| Formula | Space group | System | observed | Theory | Remark | Formation energy [eV atom⁻¹] |
|---|---|---|---|---|---|---|
| cubic perovskite NbBaO$_{3}$ | Pm-3m | - | - | DFT (LDA) | doubtful: it includes the strain energy of another functional's geometry | -3.25 |
| monoclinic SnPbCdZnRb$_{4}$ | Cm | - | - | DFT (LDA) | doubtful: it includes the strain energy of another functional's geometry | -0.14 |
| orthorhombic CeAuSbBi | Pmm2 | - | - | PBEsol+D3(BJ) | doubtful: it includes the strain energy of another functional's geometry | -0.64 |
| tetragonal PtFr$_{2}$H$_{2}$ | I4/mmm | - | - | vdW-DF2 | - | -0.39 |
| tetragonal GaAgSe$_{2}$ | P-4m2 | - | GaAgSe2 (I-42d): formation enthalpy = -239.4 kJ/mol (298 K, EMF) | optPBE-vdW | - | -0.41 |
| monoclinic W$_{5}$Nb | C2/m | - | - | PET-OMat-S (machine-learned potential) | - | -0.04 |
| rhombohedral Cu$_{3}$KCsRbP$_{2}$ | R3m | (1+1) SL | - | PET-OMat-S+D3(BJ) (machine-learned potential) | - | -0.25 |
| orthorhombic Cu$_{4}$Ge$_{2}$Se$_{3}$S$_{3}$ | Pmm2 | (1+1) SL | - | DFT-r2SCAN | - | -0.35 |
| rhombohedral InZnAsS | R3m | - | - | SevenNet-0 (machine-learned potential) | - | -0.42 |
| hexagonal InRbAsH | P6$_{3}$mc | - | - | DFT (LDA) | doubtful: it includes the strain energy of another functional's geometry | -0.37 |
| tetragonal AgMgAs | P4/nmm | - | - | r2SCAN+D3(BJ) | - | -0.36 |
| monoclinic ordered In$_{2}$Te$_{0.5}$S$_{0.5}$ | Cm | (1+1) SL | - | DFT-PBEsol | - | -0.21 |
| tetragonal Cd$_{4}$AuRh | P4/mmm | - | - | DFT-HSE06 | - | -0.12 |
| hexagonal SnNi$_{3}$ | - | - | formation enthalpy = -93.8 kJ/mol | DFT (LDA) | - | -0.22 |
| tetragonal Al$_{3}$Rh$_{2}$Ir | P4/mmm | - | - | DFT-PBEsol | - | -1.04 |
| hexagonal AgCeGe | P6$_{3}$mc | - | - | DFT-r2SCAN | doubtful: it includes the strain energy of another functional's geometry | -0.54 |
| orthorhombic RuTa$_{5}$ | Cmmm | - | - | r2SCAN+SOC | doubtful: it includes the strain energy of another functional's geometry | -0.20 |
| orthorhombic RbKBr$_{2}$F$_{2}$ | Cmme | (2+2) SL | - | PET-MAD-S 1.6+D3(BJ) (machine-learned potential) | - | -2.11 |
| K4Sn2Ge2As2SbP | Pm | 2 + 2 superlattice | - | DFT-r2SCAN | - | -0.39 |
| HfTiGe | P4/nmm | - | - | RPA@r2SCAN | - | -0.69 |
| orthorhombic Pt$_{3}$Ni$_{3}$Ti$_{4}$ | Amm2 | (1+1) SL | - | DFT-r2SCAN | - | -0.70 |
| CsRbMgCdSb2 | Pmm2 | 1 + 1 superlattice | - | DFT-HSE06 | - | -0.58 |
| trigonal AlSiP | P3m1 | - | - | DFT-PBEsol | - | -0.33 |
| tetragonal PdZrHfMg | P4mm | - | - | DFT (LDA) | doubtful: it includes the strain energy of another functional's geometry | -0.39 |